Relaxed structures from a DFT study of β-Ga2O3 (C2/m) with Pb on 1.67% of the Ga sites (6.3×10²⁰ cm⁻³); periodic array of neutral dopants, site beside 6 O, at the undoped r2SCAN lattice

They can include metastable forms, forms that only their symmetry keeps from distorting, and reference structures, such as a clean host or a free molecule. Many lattices were held, and may come from another functional.

A doped cell (59 Ga, 90 O and 1 Pb atoms, net moment 1 μB), relaxed in r2SCAN on the undoped crystal's lattice:
150
Lattice="7.5168 7.5993 -5.6385 7.5168 -7.5993 -5.6385 -10.8679 0 -5.6456" pbc="T T T"
Ga 4.86 -0.004 -15.251
O 1.58 -0.004 -14.712
O 5.333 -0.008 -13.484
Ga 2.054 3.031 -12.954
Ga 2.057 -3.035 -12.942
Ga 2.057 -0.005 -12.942
O 3.061 -1.52 -12.671
O 9.199 -0.007 -12.66
O 3.051 1.513 -12.666
Ga -1.138 -3.033 -12.327
Ga 4.963 -1.52 -12.324
Ga -1.138 -0.006 -12.327
Ga 11.107 -0.002 -12.335
Ga 4.959 1.511 -12.332
Ga -1.124 3.015 -12.306
O 0.739 -3.035 -11.626
O 6.865 -1.52 -11.638
O 0.739 -0.004 -11.626
O 12.988 -0.004 -11.602
O 6.87 1.483 -11.64
O 0.745 3.026 -11.618
O -1.31 -4.552 -10.923
O 4.802 -3.03 -10.936
O -1.312 -1.52 -10.932
O 10.939 -1.52 -10.941
O 4.802 -0.01 -10.936
O -1.31 1.512 -10.923
O 10.939 1.514 -10.923
O 4.789 3.005 -10.943
O -1.33 4.57 -10.926
Ga 6.708 2.95 -10.256
Ga 0.575 -4.555 -10.224
Ga 6.705 -3.012 -10.248
Ga 0.572 -1.52 -10.233
Ga 12.813 -1.52 -10.216
Ga 6.705 -0.027 -10.248
Ga 0.575 1.515 -10.224
Ga 12.813 1.518 -10.224
Ga 0.555 4.554 -10.232
O -3.663 -6.09 -9.906
O 2.477 -4.553 -9.896
O -3.635 -3.038 -9.912
O 8.616 -3.031 -9.906
O 2.477 -1.52 -9.903
O -3.635 -0.002 -9.912
O 8.616 -0.009 -9.906
O 2.477 1.514 -9.896
O 8.631 3.049 -9.875
O -3.663 3.051 -9.906
O 2.452 4.533 -9.896
O -3.65 6.079 -9.944
Ga 3.484 -6.071 -9.615
Ga -2.657 -4.573 -9.635
Ga 3.479 -3.036 -9.621
Ga -2.634 -1.52 -9.618
Ga 9.622 -1.52 -9.615
Ga 3.479 -0.003 -9.621
Ga -2.657 1.533 -9.635
Ga 9.612 1.508 -9.61
Ga 3.484 3.032 -9.615
Ga -2.657 4.563 -9.612
Ga 3.394 6.079 -9.629
O 0.187 -6.075 -9.072
O -5.937 -4.553 -9.092
O 6.348 -4.497 -9.081
O 0.206 -3.037 -9.079
O -5.929 -1.52 -9.101
O 6.334 -1.52 -9.079
O 0.206 -0.003 -9.079
O -5.937 1.514 -9.092
O 6.348 1.458 -9.081
O 0.187 3.035 -9.072
O -5.937 4.563 -9.074
O 0.205 6.079 -9.077
O 6.199 4.251 -8.922
O -2.209 -4.583 -7.863
O -2.209 1.543 -7.863
O 3.962 6.079 -7.872
O 3.917 -6.072 -7.835
O 10.105 -4.548 -7.84
O 3.95 -3.033 -7.85
O -2.159 -1.52 -7.847
O 10.1 -1.52 -7.843
O 3.95 -0.006 -7.85
O 10.105 1.508 -7.84
O 3.917 3.033 -7.835
O 10.133 4.534 -7.793
O -2.184 4.568 -7.845
Ga 0.692 -6.082 -7.308
Ga 6.829 -4.549 -7.314
Ga 0.688 -3.056 -7.312
Ga -5.458 -1.52 -7.32
Ga 6.825 -1.52 -7.313
Ga 0.688 0.016 -7.312
Ga -5.463 1.529 -7.315
Ga 6.829 1.509 -7.314
Ga 0.692 3.042 -7.308
Ga 0.679 6.079 -7.306
Ga 6.829 4.501 -7.215
O -4.47 -3.049 -7.055
O -4.47 0.01 -7.055
O 7.798 6.079 -7.125
O 7.851 -6.043 -6.968
O 1.691 -4.566 -7.01
O 7.827 -3.032 -7.016
O 1.658 -1.52 -6.995
O 7.827 -0.007 -7.016
O 1.691 1.526 -7.01
O -4.465 3.047 -7.028
O 7.851 3.004 -6.968
O 1.682 4.566 -7.022
Ga 3.603 -4.56 -6.692
Ga -2.566 -3.06 -6.715
Ga -8.657 -1.52 -6.689
Ga 3.59 -1.52 -6.692
Ga -2.566 0.02 -6.715
Ga -8.641 1.545 -6.668
Ga 3.603 1.52 -6.692
Ga -2.558 3.049 -6.693
Ga 3.591 4.561 -6.696
O -0.677 -3.195 -6.054
O -0.677 0.155 -6.054
O 5.502 -4.576 -6.005
O -6.772 -1.52 -5.986
O 5.495 -1.52 -6.006
O -6.772 1.533 -5.98
O 5.502 1.537 -6.005
O -0.646 3.076 -6.002
O 5.471 4.564 -5.964
O -2.874 -1.52 -5.379
O 3.475 -3.07 -5.316
O -8.846 -0.01 -5.287
O 3.475 0.03 -5.316
O -2.728 1.554 -5.304
O 3.423 3.045 -5.284
Ga 5.343 -3.041 -4.616
Ga -6.962 0.006 -4.594
Ga 5.343 0.001 -4.616
Ga -0.809 1.61 -4.618
Ga 5.296 3.042 -4.586
Pb -0.791 -1.52 -4.412
O -5.064 0.027 -4.258
O 1.394 -1.52 -4.235
O 1.114 1.511 -4.236
Ga 2.095 3.052 -3.972
Ga 2.232 -3.103 -3.94
Ga 2.232 0.063 -3.94
O -1.318 0.309 -3.284
O 2.617 0.026 -2.154
Ga -0.688 0.059 -1.577

A doped cell (59 Ga, 90 O and 1 Pb atoms, net moment 1 μB), relaxed in r2SCAN on the undoped crystal's lattice:
150
Lattice="7.5168 7.5993 -5.6385 7.5168 -7.5993 -5.6385 -10.8679 0 -5.6456" pbc="T T T"
Ga 4.849 0.004 -15.25
O 1.609 0.012 -14.684
O 5.343 -0.002 -13.483
Ga 2.085 -3.048 -12.915
Ga 2.085 0.008 -12.915
Ga 2.08 3.056 -12.918
O 9.228 -0.007 -12.689
O 3.076 -1.52 -12.639
O 3.08 1.533 -12.637
Ga -1.17 3.028 -12.352
Ga -1.156 -3.038 -12.332
Ga 4.984 -1.52 -12.329
Ga -1.156 -0.001 -12.332
Ga 4.992 1.523 -12.328
Ga 11.119 0.029 -12.226
O 0.697 3.008 -11.661
O 0.735 -3.037 -11.633
O 6.871 -1.52 -11.638
O 0.735 -0.003 -11.633
O 13.023 0.035 -11.566
O 6.882 1.509 -11.642
O -1.319 -1.52 -10.952
O -1.333 -4.545 -10.948
O 4.817 -3.036 -10.927
O 4.817 -0.004 -10.927
O -1.333 1.505 -10.948
O 10.941 1.527 -10.904
O 4.828 3.035 -10.93
O -1.35 4.562 -10.938
O 10.94 -1.52 -10.836
Ga 0.562 -4.552 -10.245
Ga 6.694 -3.044 -10.237
Ga 0.563 -1.52 -10.238
Ga 12.824 -1.52 -10.182
Ga 6.694 0.004 -10.237
Ga 0.562 1.512 -10.245
Ga 12.842 1.529 -10.197
Ga 6.706 3.045 -10.247
Ga 0.489 4.524 -10.244
O 2.345 4.313 -9.965
O -3.641 -6.067 -9.89
O 2.471 -4.506 -9.894
O -3.654 -3.043 -9.914
O 8.599 -3.039 -9.921
O 2.474 -1.52 -9.901
O -3.654 0.004 -9.914
O 8.599 -0.001 -9.921
O 2.471 1.466 -9.894
O -3.641 3.027 -9.89
O 8.611 3.042 -9.908
O -3.654 6.079 -9.887
Ga -2.659 -1.52 -9.669
Ga 3.51 -5.989 -9.608
Ga -2.641 -4.552 -9.627
Ga 3.492 -3.014 -9.613
Ga 9.578 -1.52 -9.584
Ga 3.492 -0.026 -9.613
Ga -2.641 1.513 -9.627
Ga 9.59 1.517 -9.616
Ga 3.51 2.949 -9.608
Ga -2.668 4.556 -9.612
Pb 3.467 6.079 -9.587
O 0.12 -6.045 -9.072
O -5.916 -4.551 -9.059
O 6.335 -4.566 -9.081
O 0.204 -3.037 -9.084
O -5.931 -1.52 -9.079
O 6.334 -1.52 -9.083
O 0.204 -0.002 -9.084
O -5.916 1.511 -9.059
O 6.335 1.526 -9.081
O 0.12 3.005 -9.072
O 6.336 4.578 -9.097
O 0.241 6.079 -9.085
O -5.908 4.548 -9.045
O -2.167 -4.565 -7.857
O 10.061 -4.548 -7.852
O -2.118 -1.52 -7.931
O -2.167 1.525 -7.857
O 10.061 1.509 -7.852
O 3.986 -6.087 -7.832
O 3.982 -3.036 -7.844
O 10.073 -1.52 -7.831
O 3.982 -0.004 -7.844
O 3.986 3.048 -7.832
O -2.174 4.561 -7.845
O 10.071 4.559 -7.843
O 4.142 6.079 -7.578
Ga 0.69 -6.085 -7.325
Ga 6.804 -4.561 -7.305
Ga 0.727 -3.051 -7.328
Ga -5.453 -1.52 -7.306
Ga 6.802 -1.52 -7.308
Ga 0.727 0.011 -7.328
Ga -5.437 1.503 -7.279
Ga 6.804 1.521 -7.305
Ga 0.69 3.046 -7.325
Ga 6.774 4.565 -7.305
Ga 0.682 6.079 -7.298
O 1.711 4.567 -7.051
O 7.793 -6.087 -7.028
O 1.713 -4.579 -7.039
O -4.425 -3.023 -7.018
O 7.801 -3.038 -7.027
O 1.71 -1.52 -7.035
O -4.425 -0.017 -7.018
O 7.801 -0.001 -7.027
O 1.713 1.539 -7.039
O -4.437 3.027 -6.998
O 7.793 3.048 -7.028
O 7.786 6.079 -7.021
Ga -2.483 -3.032 -6.759
Ga -2.483 -0.007 -6.759
Ga 3.613 -4.557 -6.686
Ga -8.687 -1.52 -6.704
Ga 3.609 -1.52 -6.681
Ga -8.687 1.532 -6.714
Ga 3.613 1.518 -6.686
Ga -2.525 3.036 -6.689
Ga 3.602 4.53 -6.587
O 5.483 -4.557 -5.981
O -0.592 -3.078 -6.019
O -6.792 -1.52 -5.999
O 5.484 -1.52 -5.984
O -0.592 0.039 -6.019
O 5.483 1.517 -5.981
O -6.82 1.551 -6.022
O -0.635 3.051 -6.004
O 5.506 4.525 -5.928
O -2.535 -1.52 -5.478
O 3.429 -3.045 -5.29
O -8.867 -0.003 -5.3
O 3.429 0.005 -5.29
O -2.689 1.525 -5.292
O 3.424 3.033 -5.266
Ga 5.31 -3.042 -4.585
Ga -0.753 -1.52 -4.638
Ga -7.028 0.036 -4.605
Ga 5.31 0.002 -4.585
Ga -0.811 1.514 -4.609
Ga 5.326 3.031 -4.559
O 1.123 -1.52 -4.278
O -5.172 0.247 -4.326
O 1.094 1.518 -4.269
Ga 2.102 -3.047 -3.98
Ga 2.102 0.008 -3.98
Ga 2.073 3.043 -3.978
O -1.181 -0.019 -3.459
O 2.554 0.001 -2.204
Ga -0.742 -0.005 -1.667
